DFT results

Co8Mn4Ta3V in Pm-3m; DFT (r2SCAN); calculated density 10.39 g/cm^3; average nearest-neighbor distance ⟨dNN⟩ 2.531 Å; cell parameter a 5.901 Å; mean separation ⟨d⟩ between tantalum and its 8 closest neighbors 2.571 Å; mean separation ⟨d⟩ between vanadium and its 8 closest neighbors 2.507 Å
B2MoTaW2 in Cmmm; DFT (r2SCAN); calculated density 14.66 g/cm^3; average nearest-neighbor distance ⟨dNN⟩ 2.310 Å; cell parameter a 7.909 Å; lattice constant b 7.932 Å; c 4.809 Å; mean separation ⟨d⟩ between tantalum and its 15 closest neighbors 2.806 Å
Lu4S3O4 in Amm2; DFT (r2SCAN); calculated density 8.109 g/cm^3; average nearest-neighbor distance ⟨dNN⟩ 2.240 Å; cell parameter a 8.069 Å; lattice constant b 3.687 Å; c 11.84 Å; mean separation ⟨d⟩ between lutetium and its 4 closest neighbors 2.209 Å
Al2CdGa2LiTi2 in Fmm2; DFT (r2SCAN); calculated density 5.308 g/cm^3; average nearest-neighbor distance ⟨dNN⟩ 2.768 Å; cell parameter a 7.803 Å; lattice constant b 8.113 Å; c 16.15 Å; mean separation ⟨d⟩ between cadmium and its 12 closest neighbors 2.842 Å
PdPt2Ge4 in P2/m; DFT (PBEsol); calculated density 10.76 g/cm^3; average nearest-neighbor distance ⟨dNN⟩ 2.535 Å; cell parameter a 6.845 Å; lattice constant b 3.966 Å; c 9.235 Å; lattice parameter β (conventional cell) 104.3 degrees
Co6NiPd2 in C2/m; DFT (PBEsol); calculated density 10.10 g/cm^3; average nearest-neighbor distance ⟨dNN⟩ 2.431 Å; cell parameter a 10.69 Å; lattice constant b 3.567 Å; c 5.668 Å; lattice parameter β (conventional cell) 108.0 degrees
CdHg3SSeTe2 in Pm; DFT (r2SCAN); calculated density 7.127 g/cm^3; average nearest-neighbor distance ⟨dNN⟩ 2.666 Å; cell parameter a 7.732 Å; lattice constant b 4.465 Å; c 14.81 Å; lattice parameter β (conventional cell) 100.1 degrees
CoFe3Mn in Cm; DFT (PBEsol) (remark: doubtful); calculated density 9.309 g/cm^3; average nearest-neighbor distance ⟨dNN⟩ 2.406 Å; mean separation ⟨d⟩ between cobalt and its 12 closest neighbors 2.428 Å
Fe13InGa2 in Amm2; DFT (r2SCAN); calculated density 8.099 g/cm^3; average nearest-neighbor distance ⟨dNN⟩ 2.467 Å; cell parameter a 8.303 Å; lattice constant b 5.734 Å; c 8.443 Å; mean separation ⟨d⟩ between gallium and its 14 closest neighbors 2.716 Å
La4Co2Zn2Cd in P2/m; DFT (r2SCAN); calculated density 7.031 g/cm^3; average nearest-neighbor distance ⟨dNN⟩ 2.746 Å; cell parameter a 7.400 Å; lattice constant b 3.862 Å; c 7.974 Å; lattice parameter β (conventional cell) 108.2 degrees
NbO8ScTaY in P2; DFT (PBEsol); calculated density 6.195 g/cm^3; average nearest-neighbor distance ⟨dNN⟩ 1.957 Å; cell parameter a 4.975 Å; lattice constant b 5.608 Å; c 5.157 Å; lattice parameter β (conventional cell) 93.59 degrees
Al2As2BIn2P3 in Cm; hybrid DFT (HSE06); calculated density 4.224 g/cm^3; average nearest-neighbor distance ⟨dNN⟩ 2.280 Å; cell parameter a 12.76 Å; lattice constant b 3.884 Å; c 9.641 Å; lattice parameter β (conventional cell) 117.9 degrees
O7SrTi3 in P21/m; DFT (r2SCAN); calculated density 4.233 g/cm^3; average nearest-neighbor distance ⟨dNN⟩ 1.904 Å; cell parameter a 6.644 Å; lattice constant b 3.810 Å; c 10.73 Å; lattice parameter β (conventional cell) 97.77 degrees
MnFe3Co10 in Pm; DFT (PBEsol) (remark: doubtful); calculated density 9.307 g/cm^3; average nearest-neighbor distance ⟨dNN⟩ 2.428 Å; cell parameter a 4.241 Å; lattice constant b 2.443 Å; c 14.05 Å; lattice parameter β (conventional cell) 95.78 degrees
Mg2GeSiAs4 in I-4; DFT (PBEsol); calculated density 3.882 g/cm^3; average nearest-neighbor distance ⟨dNN⟩ 2.434 Å; cell parameter a 5.954 Å; c 10.84 Å; mean separation ⟨d⟩ between magnesium and its 4 closest neighbors 2.616 Å
Hf7ZrV6Fe6W4 in R3m; DFT (r2SCAN); calculated density 11.71 g/cm^3; average nearest-neighbor distance ⟨dNN⟩ 2.700 Å; cell parameter a 5.133 Å; c 50.68 Å; mean separation ⟨d⟩ between zirconium and its 16 closest neighbors 3.031 Å; mean separation ⟨d⟩ between hafnium and its 16 closest neighbors 3.054 Å
AgAuCu2In8 in I4/mmm; DFT (r2SCAN); calculated density 8.389 g/cm^3; average nearest-neighbor distance ⟨dNN⟩ 2.752 Å; cell parameter a 6.385 Å; c 13.11 Å; mean separation ⟨d⟩ between gold and its 8 closest neighbors 2.851 Å; mean separation ⟨d⟩ between silver and its 8 closest neighbors 2.847 Å
Ru2RhCo2Al5 in Pm; DFT (r2SCAN); calculated density 7.404 g/cm^3; average nearest-neighbor distance ⟨dNN⟩ 2.499 Å; cell parameter a 6.506 Å; lattice constant b 2.948 Å; c 6.524 Å; lattice parameter β (conventional cell) 90.19 degrees
Al7Cu2Rh2 in C2/m; DFT (r2SCAN); calculated density 5.604 g/cm^3; average nearest-neighbor distance ⟨dNN⟩ 2.461 Å; cell parameter a 6.110 Å; lattice constant b 7.659 Å; c 6.759 Å; lattice parameter β (conventional cell) 102.1 degrees
Co2CuFe8NiPd4 in I4/mmm; DFT (PBEsol); calculated density 9.553 g/cm^3; average nearest-neighbor distance ⟨dNN⟩ 2.539 Å; cell parameter a 7.271 Å; c 7.315 Å; mean separation ⟨d⟩ between nickel and its 12 closest neighbors 2.589 Å; mean separation ⟨d⟩ between copper and its 12 closest neighbors 2.598 Å
MgCd3Hf4Bi4 in Amm2; DFT (r2SCAN); calculated density 10.73 g/cm^3; average nearest-neighbor distance ⟨dNN⟩ 3.058 Å; c 14.82 Å; mean separation ⟨d⟩ between magnesium and its 9 closest neighbors 3.138 Å; mean separation ⟨d⟩ between cadmium and its 9 closest neighbors 3.116 Å
AlAsBaO8P in P3m1; DFT (r2SCAN); calculated density 3.890 g/cm^3; average nearest-neighbor distance ⟨dNN⟩ 1.728 Å; cell parameter a 5.190 Å; c 7.286 Å; mean separation ⟨d⟩ between phosphorus and its 4 closest neighbors 1.535 Å
La8Pt2S3Se2Te in C2/m; DFT (r2SCAN); calculated density 6.940 g/cm^3; average nearest-neighbor distance ⟨dNN⟩ 2.968 Å; cell parameter a 14.99 Å; lattice constant b 8.470 Å; c 8.639 Å; lattice parameter β (conventional cell) 124.8 degrees
AlHf6In3Ti6 in Fmm2; DFT (r2SCAN); calculated density 9.139 g/cm^3; average nearest-neighbor distance ⟨dNN⟩ 2.906 Å; cell parameter a 9.813 Å; lattice constant b 11.78 Å; c 10.87 Å; mean separation ⟨d⟩ between aluminum and its 12 closest neighbors 2.993 Å
Ta5Nb3N8 in Amm2; DFT (r2SCAN); calculated density 12.66 g/cm^3; average nearest-neighbor distance ⟨dNN⟩ 2.202 Å; cell parameter a 5.611 Å; lattice constant b 5.913 Å; c 10.24 Å; mean separation ⟨d⟩ between niobium and its 6 closest neighbors 2.214 Å
Fe4Ni5PtV2 in I4mm; DFT (PBEsol); calculated density 9.871 g/cm^3; average nearest-neighbor distance ⟨dNN⟩ 2.492 Å; cell parameter a 3.552 Å; c 21.70 Å; mean separation ⟨d⟩ between platinum and its 12 closest neighbors 2.579 Å; mean separation ⟨d⟩ between nickel and its 12 closest neighbors 2.517 Å
Hf2Zr2SeS3Te4 in Cm; r²SCAN+D3(BJ); calculated density 6.331 g/cm^3; average nearest-neighbor distance ⟨dNN⟩ 2.729 Å; cell parameter a 26.37 Å; lattice constant b 3.813 Å; c 6.600 Å; lattice parameter β (conventional cell) 104.5 degrees
Pu4BiSb3 in Pm-3m; DFT (PBEsol); calculated density 10.84 g/cm^3; average nearest-neighbor distance ⟨dNN⟩ 3.097 Å; cell parameter a 6.194 Å; mean separation ⟨d⟩ between bismuth and its 6 closest neighbors 3.097 Å; mean separation ⟨d⟩ between antimony and its 6 closest neighbors 3.097 Å
Ba8SrCa3N4Bi4 in I4/mmm; DFT (r2SCAN); calculated density 5.847 g/cm^3; average nearest-neighbor distance ⟨dNN⟩ 2.861 Å; cell parameter a 11.11 Å; c 10.12 Å; mean separation ⟨d⟩ between strontium and its 2 closest neighbors 2.648 Å; mean separation ⟨d⟩ between calcium and its 2 closest neighbors 2.490 Å
Ba3PbO4 in Amm2; HSE06+D3; calculated density 7.004 g/cm^3; average nearest-neighbor distance ⟨dNN⟩ 2.499 Å; cell parameter a 5.338 Å; lattice constant b 7.857 Å; c 7.723 Å; mean separation ⟨d⟩ between lead and its 4 closest neighbors 2.433 Å
Ca8Cu3Ni in Pm; DFT (r2SCAN); calculated density 2.613 g/cm^3; average nearest-neighbor distance ⟨dNN⟩ 2.797 Å; cell parameter a 6.060 Å; lattice constant b 4.121 Å; c 14.50 Å; lattice parameter β (conventional cell) 90.05 degrees
gamma-BrH4N; HSE06+D3; calculated density 2.418 g/cm^3; average nearest-neighbor distance ⟨dNN⟩ 1.254 Å; cell parameter a 5.721 Å; c 4.109 Å; mean separation ⟨d⟩ between bromine and its 4 closest neighbors 2.366 Å; vs measured: a = 5.826, c = 4.136 Å (diffraction); BrH4N (cubic, Pm-3m): density 2.436 g/cm³ (single crystal, 298 K)